Calculated properties

With r²SCAN-L, we obtain for HfTaCSb (space group P-6m2) an electronic density of states near the Fermi level (within about 0.2 eV) of 0.343 states/eV per atom.
Calculations on Cu<sub>6</sub>Ga<sub>2</sub>N (space group Fm-3m) with WC (remark: doubtful) yield an electronic density of states near the Fermi level (within about 0.2 eV) of 0.402 states/eV per atom.
Calculations on CaCdGa<sub>3</sub> (space group I-4m2) with HSE12 yield an electronic density of states near the Fermi level (within about 0.2 eV) of 0.164 states/eV per atom.
Calculations on NiCoO<sub>2</sub> (space group R-3m) (in the unit cell of PtCoO<sub>2</sub>) with r²SCAN+rVV10 yield an electronic density of states near the Fermi level (within about 0.2 eV) of 0.592 states/eV per atom, a Fermi velocity averaged over the Fermi surface of 1.712 10⁵ m/s, a degree of spin polarisation around E<sub>F</sub> of -58.67 % and a maximum atom-resolved spin moment of 1.059 Bohr magnetons.
With vdW-DF3-opt2, we obtain for TiNbGaAl (space group Pmmm) (ε<sub>biax</sub> = +1% in the (100) plane) an electronic density of states near the Fermi level (within about 0.2 eV) of 0.534 states/eV per atom, a Fermi velocity averaged over the Fermi surface of 4.953 10⁵ m/s, an E<sub>strain</sub> of 0.930 meV per atom and a mean in-plane stress σ<sub>∥</sub> (positive = tensile) of 1.110 GPa.
Calculations on PtAl<sub>4</sub>Si (space group R-3m) with OFR2 yield an electronic density of states near the Fermi level (within about 0.2 eV) of 0.303 states/eV per atom.
With DFT (r2SCAN), we obtain for Y<sub>3</sub>AuZn<sub>2</sub> (space group P-3m1) an electronic density of states near the Fermi level (within about 0.2 eV) of 0.642 states/eV per atom, an isotropically averaged Drude plasma energy of 3.820 eV, a basal-plane Drude plasma energy ħω_p of 4.029 eV, a Drude plasma frequency for light polarized along c of 3.362 eV, a directionally averaged resistivity–mean free path product of 15.73 10⁻¹⁶ Ω m² and a bulk resistivity × MFP, basal plane of 14.26 10⁻¹⁶ Ω m².
With hybrid DFT (HSE06), we obtain for V<sub>4</sub>InC<sub>2</sub>Sb (space group P-6m2) an electronic density of states near the Fermi level (within about 0.2 eV) of 0.436 states/eV per atom.
Calculations on Y<sub>3</sub>Ru<sub>2</sub>Au (space group P4/mmm) (-1.5% [100] uniaxial strain) with DFT (r2SCAN) yield an electronic density of states near the Fermi level (within about 0.2 eV) of 0.480 states/eV per atom, an E<sub>strain</sub> of 1.778 meV per atom and an applied uniaxial stress (σ > 0 for tension) of -2.004 GPa.
With HISS, we obtain for La<sub>3</sub>RuZn<sub>2</sub> (space group P4/mmm) an electronic density of states near the Fermi level (within about 0.2 eV) of 0.822 states/eV per atom.
With TPSS, we obtain for Ti<sub>4</sub>Ni<sub>3</sub>Cu (space group Pmmm) an electronic density of states near the Fermi level (within about 0.2 eV) of 1.381 states/eV per atom.
With DFT (r2SCAN), we obtain for bcc metallic lithium (+2.4% [001] uniaxial strain) an electronic density of states near the Fermi level (within about 0.2 eV) of 0.439 states/eV per atom, a Fermi velocity averaged over the Fermi surface of 9.278 10⁵ m/s, an isotropically averaged Drude plasma energy of 6.966 eV, a basal-plane Drude plasma energy ħω_p of 6.975 eV, a Drude plasma frequency for light polarized along c of 6.947 eV and a directionally averaged resistivity–mean free path product of 9.643 10⁻¹⁶ Ω m². In experiments on unstrained Li (Im-3m), the plasma energy is 6.4 eV (Drude fit to optical data) and the plasma energy is 6.4 eV (by fitting optical data).